DFT results

Compound	Symmetry	Case	Functional	Remark	Result	measured
strontium magnesium tungstate (Sr2MgWO6)	I4/m	-2% biaxial strain in the (001) plane	revPBE+SOC	-	energy relative to the unstrained cell 6.895 meV/atom; mean in-plane stress, positive in tension -4.362 GPa	-
HCdOCl	P63mc	+1.2% uniaxial strain along [11-20]	PET-OMat-S (machine-learned potential)	-	volume 16 Å³/atom	unstrained HCdOCl (P63mc): volume = 14.87 Å³/atom (diffraction)
In2SbCl	R-3m	at 2 GPa	DFT (PBEsol)	-	lattice constant a 4.373 Å; lattice constant c 19.48 Å; density 5.973 g/cm³; mean distance to the nearest neighbour 2.972 Å; shortest distance from Sb to its first shell of neighbours 2.941 Å; longest distance from Sb to its first shell of neighbours 2.941 Å	-
CuNaS	P4/nmm	-	PET-OMat-S (machine-learned potential)	-	elastic constant C44 26.67 GPa; Poisson's ratio (Hill average) 0.278; longitudinal speed of sound in a polycrystal 4.659 km/s; transverse speed of sound in a polycrystal 2.583 km/s; elastic Debye temperature 333.8 K	-
rhombohedral Sb	R-3m	+2% biaxial strain in the (0001) plane	rSCAN	doubtful	density of states within about 0.2 eV of the Fermi level 0.049 states/eV per atom	-
CoPt3Si4	Pm	-	DFT (r2SCAN)	-	lattice constant a 5.402 Å; lattice constant b 3.530 Å; lattice constant c 5.925 Å; density 11.12 g/cm³; mean distance to the nearest neighbour 2.354 Å; β of the conventional cell 90.39 °	-
VNaSe2	R-3m	on the lattice of NaInSe2	DFT (PBEsol)	-	net magnetic moment 0.5 μB/atom	-
NaLa4NiO8	Cmmm	-	PBE+U	-	formation energy -3.1 eV/atom	-
Hf2GeSiTe2	P-4m2	+1% biaxial strain in the (001) plane	DFT (PBEsol)	-	lattice constant a 3.738 Å; mean distance to the nearest neighbour 2.783 Å; shortest distance from Si to its first shell of neighbours 2.643 Å; longest distance from Si to its first shell of neighbours 2.804 Å	-
ordered Sn0.5Ge0.5S	Pmn21	-	DFT (PBE)	-	computed band gap 0.9 eV	-
MgCd3S2Se2	Cm	-	DFT (PBEsol)	-	computed smallest direct gap 0.960 eV	-
B20 cobalt monosilicide	P213	+3.6% biaxial strain in the (001) plane	DFT (PBEsol)	-	density 6.543 g/cm³; mean distance to the nearest neighbour 2.280 Å; shortest distance from Co to its first shell of neighbours 2.280 Å; longest distance from Co to its first shell of neighbours 2.765 Å; strain normal to the (001) plane -2.467 %	unstrained CoSi (FeSi type, P213): density = 6.592 g/cm³ (X-ray)
rhombohedral potassium niobate	-	-	RPBE	-	computed band gap 2.1 eV	-
MoBaP2O8	C2/m	+0.8% biaxial strain in the (001) plane	PET-OMat-S (machine-learned potential)	-	volume 15 Å³/atom	unstrained MoBaP2O8 (C2/m): volume = 14.06 Å³/atom (diffraction)
yttrium oxide (Y2O3)	P-421c	+2.4% biaxial strain in the (110) plane	DFT (PBE)	-	computed band gap 3.4 eV	unstrained Y2O3 (Ia-3): band gap = 5.6 eV (approximate value)
wurtzite indium phosphide	-	-	CHGNet 0.3.0 (machine-learned potential)	-	elastic constant C44 13.16 GPa; Poisson's ratio (Hill average) 0.370; Vickers hardness (empirical estimate) 1.714 GPa; longitudinal speed of sound in a polycrystal 3.466 km/s; transverse speed of sound in a polycrystal 1.574 km/s; elastic Debye temperature 177.4 K	InP (F-43m): Poisson's ratio = 0.36, microindentation hardness = 4.3 GPa (300 K), longitudinal speed of sound = 4.99 km/s, transverse speed of sound = 3.1 km/s; InP (zincblende, F-43m): Debye temperature = 321 K (300 K)